DFT results

LAK gives Sn substituting for Si (next to 4 Al, 1 Si and 5 W) in W2AlSi3 (P4mm) (1 in 12) a N(E) within ~0.4 eV of EF of 0.312 states/eV per atom.
GGA-PBE predicts that a (1 1 0)-oriented surface of stishovite (silicon dioxide) (film 9.0 angstroms in thickness) has a surface formation energy of 1.1 J m-2. In the lab, SiO2 (amorphous) shows a mean surface energy of 0.259 J/m² (296 K, heat of solution).
GGA-PBEsol gives LaScO3 (R-3c) a highest zone-center phonon frequency of the computed cell of 690.2 cm^-1.
r2SCAN+SOC gives TaZrCu (1 0 0) (I4mm) (film 4.3 angstroms in thickness) (remark: doubtful: it includes the strain energy of another functional's geometry) a surface formation energy of 2.2 J m-2.
PET-MAD-S 1.6 (machine-learned potential) predicts that the (11-20) surface of WC-type NbN (P-6m2) (10.3 Å film) has a surface formation energy of 3.3 J m-2.
GGA-PBEsol predicts that a (001) film of Au2Al (about 9 Å thick, with Ga for the outermost Au) (remark: doubtful) has an E_vac − EF of 4.4 eV.
SCAN gives ordered Sc0.75Al0.25N (11-20) (R-3m) (film 4.7 angstroms in thickness) an ionization potential (IP) of 3.5 eV.
LDA predicts that the neutral Te vacancy (V_Te) (site 2 of 3) in ordered WSe1.25Te0.75 (Pm) (24-atom supercell, referenced to the pure elements) (remark: doubtful: it includes the strain energy of another functional's geometry) has a formation enthalpy of 3.0 eV.
rev-vdW-DF2 predicts that a two-dimensional crystal of Pb3CSe (P3m1) (1-layer) (remark: doubtful) has an E_vac − EF of 3.7 eV.
LDA gives ordered Mg0.5Zn0.5Se (11-20) (P3m1) (film 4.1 angstroms in thickness) (remark: doubtful: it includes the strain energy of another functional's geometry) a surface formation energy of 0.5 J m-2.
GGA-PBEsol predicts that a neutral S-on-W antisite defect (S_W) (site 2 of 3) in ordered W0.75Mo0.25S2 (Pmm2) (24-atom supercell, referenced to the pure elements) (remark: doubtful: it includes the strain energy of another functional's geometry) has a formation enthalpy of 5.8 eV.
GGA-PBEsol predicts that the neutral I vacancy (V_I) (next to 1 Hf) in ordered Cs2Hf0.5Zr0.5I6 (R-3m) (36-atom supercell) has a highest spin moment of any atom of 0.210 Bohr magnetons.
GGA-PBEsol predicts that a neutral Sn interstitial (Sn_i) in ordered Si0.5Ge0.25Sn0.25 (P-4m2) (32-atom supercell at +2% (001) epitaxial strain) has a maximum change in position of a host atom of 2.544 Å.
TPSS gives a S-for-Te substitution (S_Te) (site 3 of 3) in a sheet of ordered Sb2Se1.5Te1.5 (1 out of 6) (remark: doubtful) a conduction band minimum below the vacuum level of 4.7 eV.
r²SCAN gives CsCNS (1 0 0) (Pnma) (film 4.0 angstroms in thickness) a conduction band minimum below the vacuum level of 1.1 eV.
GGA-PBEsol predicts that CsScF4 (1 0 0) (I-4m2) (film 16.2 angstroms in thickness) has a surface formation energy of -0.1 J m-2.
MACE-MPA-0+D3(BJ) (machine-learned potential) gives ZnSc2O4 spinel a polycrystalline Poisson's ratio ν (Hill average) of 0.314, a polycrystalline P-wave velocity of 7.826 km s⁻¹, a polycrystalline transverse sound velocity of 4.074 km s⁻¹ and a Debye characteristic temperature from elastic data of 592.7 K.
LDA predicts that CrTaC2 (P-6) has a theoretical Eg of 0.0 eV.
PBE+D3(BJ) gives PbSn3O4 (Pmm2) a volume of 18 Å^3/atom.
Stillinger-Weber (force field) gives zinc-blende mercuric selenide (F-43m) a volume of 28 Å^3/atom. Experiment gives it a volume of 28.15 Å³/atom (diffraction).
GGA-PBEsol predicts that TiCrSb2 (P-3m1) (remark: doubtful) has a N(E) within ~0.2 eV of EF of 0.534 states/eV per atom and a near-EF spin polarization of -4.08 %.
GGA-PBE gives ordered Sn0.5Ge0.5 (1 1 0) (F-43m) (d_slab = 4.3 Å, hydrogen termination) a conduction band minimum below the vacuum level of 3.1 eV.
MACE-MPA-0 (machine-learned potential) gives the neutral P vacancy (V_P) in BaPd2PAs (P4/mmm) (30-atom supercell, referenced to the pure elements) a formation enthalpy of 1.3 eV.
r2SCAN+rVV10 gives Sn2PbS2Se (Cmcm) a volume of 26 Å^3/atom.
SevenNet-0 (machine-learned potential) gives Sc3CdAg2Sn3 (Amm2) a GH of 13.79 GPa, a Young's modulus (Voigt–Reuss–Hill average) of 38.94 GPa, a highest zone-center phonon frequency of the computed cell of 182.0 cm^-1 and a ΔH_mix relative to ScAgSn (P-62m) and ScCdSn (P-62m) of -11.27 meV atom⁻¹.
r²SCAN predicts that the neutral Ni vacancy (V_Ni) (3-fold site) in Ni20B6Sn3 (Fm-3m) (29-atom supercell) has a highest spin moment of any atom of 0.000 Bohr magnetons.
rigid-ion Morse (force field) predicts that ordered Sr0.6Ca0.4O (0 1 0) (C2/m) (film 3.5 angstroms in thickness) has a surface formation energy of 1.1 J m-2.
r²SCAN gives a Ge-for-As substitution (Ge_As) (site 2 of 5) in In7P2As5 (R3m) (20% Ge substitution) (remark: doubtful) a total spin magnetic moment of the cell of 0.157 Bohr magnetons and a highest spin moment of any atom of 0.048 Bohr magnetons.
WC predicts that manganese disulfide (0 0 1) (Pa-3) (film 5.4 angstroms in thickness) (remark: doubtful) has a N(E) within ~0.2 eV of EF of 0.215 states/eV per atom and a near-EF spin polarization of -86.72 %.
GGA-PBE gives a two-dimensional crystal of Mo3TeSe5 (remark: doubtful: the cell and its end members may not have kept one structure) a mixing enthalpy ΔH_mix with respect to MoTe2 and MoSe2 in the same 2D structure of 5.993 meV atom⁻¹.
GGA-PBE predicts that a Ga-for-Sb substitution (Ga_Sb) in Hf3Sb (P63/mmc) (1 out of 6) has a N(E) within ~0.4 eV of EF of 0.942 states/eV per atom.
r2SCAN+rVV10 gives a two-dimensional crystal of ordered Sn0.5Ge0.5Se (remark: doubtful) a conduction band minimum below the vacuum level of 3.7 eV.